| compound | space group | case | functional | remark | result | experimental value |
|---|---|---|---|---|---|---|
| Cs2TeI6 | No. 225 | - | PBE0 | - | computed E_gap 2.65 eV | band gap 1.5 eV (indirect) |
| Be3Al2Si6O18 | P6/mcc | - | r²SCAN+rVV10 | - | static dielectric constant ε0 5.2 | static permittivity 6.31 (beryl, at about 100 Hz, electrostatic force method) |
| Be3Mn4Si3O12S | No. 218 | - | r²SCANh | - | a 8.256 Å | a = 8.291 Å (helvine) |
| LiEuPSe4 | No. 40 | - | DFT (r2SCAN) | - | Eu spin magnetic moment ms 6.85 Bohr magnetons | - |
| half-Heusler TiCoSb | F-43m | - | B3LYP | - | Ti spin magnetic moment ms 0.00 Bohr magnetons; Co spin magnetic moment ms 0.00 Bohr magnetons | - |
| Ba3Tb2P4S16 | No. 60 | - | r²SCAN0 | 4f levels left out | computed E_gap 4.37 eV | - |
| Fe3P | I-4 | - | r²SCAN0 | - | volume 12.9 A^3/atom | - |
| KNbO3 | No. 221 | - | hybrid DFT (HSE06) | - | computed smallest valence-to-conduction band separation at the same k-point 3.56 eV | - |
| Li2EuGeS4 | No. 121 | - | DFT (r2SCAN) | - | a 6.534 Å | a = 6.545, c = 7.696 Å (tetragonal, 173 K) |
| SrBi2O6 | No. 162 | at the r²SCAN equilibrium geometry | r²SCAN's gap plus its shift to 300 K, by r²SCAN's harmonic phonons, and in part a learned potential's expansion of a structure that it relaxed and DFT didn't | - | computed E_gap 1.16 eV | optical gap 1.93 eV (diffuse reflectance) |
| CsIO3 | No. 160 | - | DFT (PBE) | - | volume 22.2 A^3/atom | volume 20.37 Å³/atom (296 K, diffraction) |
| 1T-PtS2 | No. 164 | - | BLYP | it relaxed far from the starting structure; without LO-TO splitting | highest phonon wavenumber at q = 0 (without LO–TO splitting) 309 cm^-1 | PtS2 (P-3m1): highest zone-centre phonon 343 cm⁻¹ (film, Raman) |
| Cd3As2 | No. 142 | - | r²SCAN0 | - | volume 25.7 A^3/atom | volume 25.36 Å³/atom (100 K, diffraction) |
| Pd2ZrGa | No. 225 | - | optB86b-vdW | - | E_f -0.74 eV per atom | - |
| ilmenite FeTiO3 | - | - | DFT (r2SCAN) | - | lattice constant c 13.747 Å | a = 5.091, c = 14.056 Å (ilmenite, natural terrestrial crystal, near stoichiometric, X-ray diffraction) |
| Ti2Ga | No. 194 | - | DFT-LDA | - | E_f -0.45 eV per atom | formation enthalpy -117 kJ/mol (powder, 298 K, direct synthesis calorimetry) |